Simulation summary

When MnRh (space group Pm-3m) (+2.4% biaxial strain in the (110) plane, other dimensions held) is calculated with DFT (PBEsol), the density of states within about 0.2 eV of the Fermi level is 0.815 states/eV per atom, the mean Fermi velocity is 3.813 10⁵ m/s, the spin polarisation near the Fermi level is 80.21 %, the largest spin moment on one atom is 3.513 μB, the energy relative to the unstrained cell is 21.90 meV/atom and the mean in-plane stress, positive in tension is 10.18 GPa. As measured, unstrained MnRh (tetragonal CuAu (L1_0) type, P4/mmm) has an ordered moment of 2.3 μB (for Mn, 77 K, neutron diffraction). We ran HISS on CaPd2PAs (space group #107) and found that its density of states within about 0.2 eV of the Fermi level is 0.296 states/eV per atom. When gallium scandium indium nitride (GaScIn2N4) (space group #8) is calculated with DFT (PBEsol), the formation energy is -0.4 eV/atom. We ran r2SCAN+D3(BJ) on 3R-gallium selenide and found that its volume is 25 Å³/atom. Experiment gives GaSe (P63/mmc) a volume of 24.13 Å³/atom (diffraction). When intermetallic Cu6InSn (space group #225) is calculated with HSE06 hybrid DFT (remark: doubtful: it includes the strain energy of another functional's geometry), the formation energy is 0.0 eV/atom. When hafnium molybdenum indium nitride (HfMoInN) (space group #164) is calculated with MACE-MPA-0 (machine-learned potential), the volume is 16 Å³/atom. We ran r2SCAN meta-GGA on CuAl2-type Ta2Ni (space group I4/mcm) (+2% biaxial strain in the (100) plane, other dimensions held) and found that its density of states within about 0.2 eV of the Fermi level is 0.879 states/eV per atom, its energy relative to the unstrained cell is 19.32 meV/atom and its mean in-plane stress, positive in tension is 9.598 GPa. We ran HSE06 hybrid DFT on Sn3PbGe4Si4 (space group P1) and found that its formation energy is 0.1 eV/atom. We ran DFT (PBEsol) on intermetallic V6RhGa (space group #200) and found that its volume is 13 Å³/atom. When gallium aluminum nitride (GaAlN2) (space group #122) ((001) plane strained biaxially by -2.25%, remaining dimensions unchanged) is calculated with HSE06 hybrid DFT, the calculated smallest direct gap is 4.669 eV, the energy relative to the unstrained cell is 17.02 meV/atom and the mean in-plane stress, positive in tension is -11.51 GPa. We ran r2SCAN+SOC on Zn2Sn2SSe2Te (space group Pmm2) and found that its volume is 24 Å³/atom. We ran r2SCAN+D3(BJ)-ATM on francium osmium fluoride (FrOsF6) (space group #166) (-2% (10-10) biaxial strain) and found that its largest spin moment on one atom is 1.671 μB, its energy relative to the unstrained cell is 1.761 meV/atom and its mean in-plane stress, positive in tension is -0.758 GPa. When intermetallic PdGa5 (space group #189) is calculated with HSE06 hybrid DFT, the formation energy is -0.2 eV/atom. We ran DFT (PBEsol) on intermetallic MgSn5 (space group #189) and found that its density of states within about 0.2 eV of the Fermi level is 0.519 states/eV per atom, its Drude plasma energy (mean over directions) is 7.837 eV, its Drude plasma energy (in the basal plane) is 7.960 eV, its Drude plasma energy (along c) is 7.584 eV, its resistivity times mean free path, ρλ (mean over directions) is 8.820 10⁻¹⁶ Ω m² and its resistivity times mean free path, ρλ (in the basal plane) is 8.668 10⁻¹⁶ Ω m². We ran PET-MAD-S 1.6 (machine-learned potential) on copper aluminum gallium iodide (Cu2AlGaI8) (space group #5) and found that its shear modulus (Hill average) is 7.75 GPa, its Young's modulus (Hill average) is 18.73 GPa, its highest zone-centre vibration of the computed cell is 328.6 cm⁻¹, its energy of mixing from CuGaI4 and CuAlI4 in the I-4 structure is -0.221 meV/atom, its Poisson's ratio (Hill average) is 0.208 and its longitudinal speed of sound in a polycrystal is 2.129 km/s. We ran HSE06 hybrid DFT on EuMn2Bi2 (space group P-3m1) (remark: not the ground state) and found that its lowest optical phonon at the zone centre (negative if imaginary) is 49.20 cm⁻¹. When lithium calcium gallium nitride (LiCa4Ga3N6) (space group #229) is calculated with SCAN+rVV10, the volume is 16 Å³/atom. We ran DFT (PBEsol) on Sr4Sb2O (space group #107) ([001] axis strained uniaxially by -1%) (remark: doubtful) and found that its mean electronic relative permittivity is 8.752 and its long-wavelength refractive index (mean over directions) is 2.958. We ran DFT (PBEsol) on intermetallic WCuNi2 (space group #119) and found that its bulk modulus is 254 GPa. We ran HSE06 hybrid DFT on Mn2CoGa (space group F-43m) (+3.6% biaxial strain in the (001) plane) and found that its lowest optical phonon at the zone centre (negative if imaginary) is -396.2 cm⁻¹. We ran DFT (PBEsol) on VRhZn (space group P4/nmm) (-3% biaxial strain in the (001) plane, other dimensions held) (remark: without LO-TO splitting) and found that its highest zone-center phonon is 370 cm-1. We ran PET-OMAD-S (machine-learned potential) on Ca2Mg3InZn6 (space group I4mm) (remark: doubtful: the cell and its end members may not have kept one structure) and found that its energy of mixing from CaMg2Zn3 and CaIn2Zn3 in the P4/mmm structure is -5.957 meV/atom. When cesium zinc antimonide (CsZnSb) (space group #194) is calculated with r2SCAN meta-GGA (remark: doubtful), the electron effective mass is 0.07 m_e. We ran HSE12+SOC on magnesium platinum zinc antimonide (MgPt4ZnSb) (space group #123) and found that its volume is 17 Å³/atom. When Co2CrTe4 (space group P-42m) is calculated with vdW-DF-cx (remark: not the ground state; doubtful: it includes the strain energy of another functional's geometry), the formation energy is 0.1 eV/atom. When titanium zinc carbide (Ti6Zn2C) (space group #189) is calculated with DFT (PBEsol), the lowest optical phonon at the zone centre (negative if imaginary) is 56.34 cm⁻¹. When scandium indium sulfide (ScInS2) (space group #166) is calculated with DFT (PBEsol), the calculated band gap is 0.2 eV. We ran r2SCAN meta-GGA on Y5Ge2O12 (space group #12) and found that its lattice constant a is 12.23 Å, its lattice constant b is 5.726 Å, its lattice constant c is 7.202 Å, its density is 5.385 g/cm³, its mean distance to the nearest neighbour is 2.076 Å and its β of the conventional cell is 107.1 °. We ran HSE06 hybrid DFT on intermetallic TaNi5 (space group #216) and found that its volume is 12 Å³/atom. When AlPO4 (space group P21) (-2.4% biaxial strain in the (001) plane) is calculated with SOGGA, the volume is 15 Å³/atom. In experiments on unstrained AlPO4 (P3221), the volume is 12.88 Å³/atom (298 K, diffraction). When vanadium titanium carbide (V3TiC4) (space group #65) is calculated with HSE06 hybrid DFT, the volume is 9 Å³/atom. When MoSi2-type Ti2Pd (space group #139) is calculated with rev-vdW-DF2, the density of states within about 0.2 eV of the Fermi level is 0.638 states/eV per atom and the mean Fermi velocity is 4.069 10⁵ m/s.